{"compound": "NiCuGaAl", "space_group": "F-43m", "method": "PBEsol", "lowest optical phonon at the zone centre (negative if imaginary) [cm⁻¹]": 134.6}
{"compound": "TaNi5Al4", "space_group": "P4/mmm", "method": "PBEsol", "energy of formation [eV per atom]": -0.59}
{"compound": "Fe6PtPdAg2", "space_group": "P4mm", "method": "r2SCAN", "net moment [μB per atom]": 1.87}
{"compound": "MgV2O4", "space_group": "Cmcm", "system": "magnetic ordering: ferromagnetic", "method": "HSE12s", "remark": "doubtful", "calculated band gap [eV]": 2.72}
{"compound": "manganese(II) selenide (MnSe)", "space_group": "R-3m", "measured": "MnSe (P63mc): volume 24.70 Å³/atom (diffraction)", "method": "r2SCAN+rVV10", "volume [Å³ per atom]": 19.6}
{"compound": "C3Te8", "space_group": "P-1", "system": "1 GPa", "method": "HSE06+D3", "volume [Å³ per atom]": 28.1}
{"compound": "Z-phase TaCrN", "space_group": "P4/nmm", "method": "PBEsol", "remark": "without LO-TO splitting", "top optical phonon [cm⁻¹]": 592}
{"compound": "Ti3CoNi2Si3", "space_group": "P3m1", "method": "PBEsol", "calculated band gap [eV]": 0.00}